We ran PBE on ZnSe and found that its computed smallest valence-to-conduction band gap at the same k-point is 1.146 eV. Experimentally, ZnSe (F-43m) has a band gap of 2.6 eV (cubic).

When a two-dimensional crystal of SnCuO2 in P4mm, #99 (layer count 3) is calculated with PBE+D3(BJ) (remark: doubtful), the mean interlayer d-spacing is 4.326 Å.

When Sb on the W site in WMoS2Se2 in P-6m2, #187 (site fraction 1/4) is calculated with r2SCAN+rVV10, the substitutional energy is 4.89 eV.

When In5Ga3O12 in P1, #1 is calculated with PBE, the ρ_calc is 6.989 g/cm³, the average nearest-neighbour interatomic distance is 2.040 Å, the length of lattice vector a is 5.373 Å, the b is 5.486 Å, the cell parameter along the c axis is 7.862 Å and the average nearest-neighbor distance around In (CN = 6) is 2.225 Å.

We ran PBE on AlNi5 in C2/m, #12 and found that its largest atomic spin magnetic moment is 0.218 μB, its Drude plasma energy ħω_p averaged over directions is 4.255 eV, its orientationally averaged ρλ figure of merit is 7.787 10⁻¹⁶ Ω m² and its ΔE_mix vs. Fm-3m Al and Fm-3m Ni is -270.6 meV atom⁻¹.

We ran PBEsol on Se substituting for As in InGaAsSb in R3m (25% Se) and found that its average DOS within approximately ±0.4 eV of the Fermi level is 0.183 states/eV per atom.

When the (010) surface of Mg3Zn3SSe5 in Cm (18.5 Å film) is calculated with HSE06@PBE, the computed bandgap energy is 2.88 eV.

We ran PBE on Cl substituting for Se in NbSSe in P-3m1 (1 in 8) and found that its average DOS within approximately ±0.4 eV of the Fermi level is 0.607 states/eV per atom.

When K2BrI in P4/mmm, #123 is calculated with PBE, the length of lattice vector a is 4.200 Å and the cell parameter along the c axis is 8.396 Å.

We ran SevenNet-l3i5 (machine-learned potential) on the (11-20) surface of PdZn in R-3m (7.1 Å film) and found that its specific surface energy is 1.47 J/m2.

We ran HSE06@PBE on a two-dimensional crystal of SnCdSSe in R3m, #160 (1-layer) (remark: doubtful) and found that its conduction band minimum below the vacuum level is 4.42 eV.

When vanadium on the Ti site in ZrTiO4 in C2/m, #12 (site fraction 1/6) is calculated with HSE03, the computed electronic gap between occupied and empty levels is 3.187 eV, the total spin magnetic moment of the cell is 1 μB and the largest atomic spin magnetic moment is 0.722 μB.

When the (11-20) surface of WMo2C3 in P-6m2 (4.3 Å film) is calculated with LDA, the specific surface energy is 4.12 J/m2.

When the (111) surface of RhAl3 in Pm-3m (8.9 Å film) is calculated with SevenNet-l3i5 (machine-learned potential), the specific surface energy is 0.62 J/m2.

We ran PBE on the neutral La self-interstitial in tetragonal LaOF (calculated in a cell of 24 atoms) and found that its computed largest Eg near the Fermi energy is 3.128 eV and its computed electronic gap between occupied and empty levels is 0.342 eV.

We ran optB88-vdW on the neutral W self-interstitial in TaWTe4 in P-6m2, #187 (calculated in a cell of 24 atoms) and found that its average DOS within approximately ±0.4 eV of the Fermi level is 0.523 states/eV per atom.

We ran PET-MAD-S 1.6 (machine-learned potential) on a HfTiSi4(110) slab in F222, #22 (8.4-Å-thick slab) and found that its specific surface energy is 2.29 J/m2.

We ran PBE+D3(BJ) on a Ga2Al3Sb5(010) slab in Cm, #8 (4.4-Å-thick slab) and found that its ionisation energy is 5.11 eV.

When a (001)-cut slab of TiSi2 (ca. 11 Å thick, outermost titanium exchanged for nickel) is calculated with PBE, the average DOS within approximately ±0.2 eV of the Fermi level is 0.441 states/eV per atom.

When hcp Fe in P63/mmc is calculated with revPBE (remark: doubtful), the computed bandgap energy is 0.00 eV. Experiment gives Fe (Im-3m) a band gap of 0 eV (a metal, no gap).

We ran HSE06@PBE on AlSb in F-43m and found that its computed bandgap energy is 1.78 eV. In experiments on AlSb (F-43m), the band gap is 1.6 eV.

When a CdCuS2(11-20) slab in P3m1, #156 (7.6-Å-thick slab) is calculated with PBE, the average DOS within approximately ±0.2 eV of the Fermi level is 0.518 states/eV per atom.

When a (11-20)-cut slab of TiS (ca. 11 Å thick, outermost sulfur exchanged for tellurium) is calculated with PBEsol, the net magnetization is 0.14 μB/atom.

When a VCrH(010) slab in Cm, #8 (4.3-Å-thick slab) is calculated with LDA (remark: doubtful), the average DOS within approximately ±0.2 eV of the Fermi level is 0.983 states/eV per atom.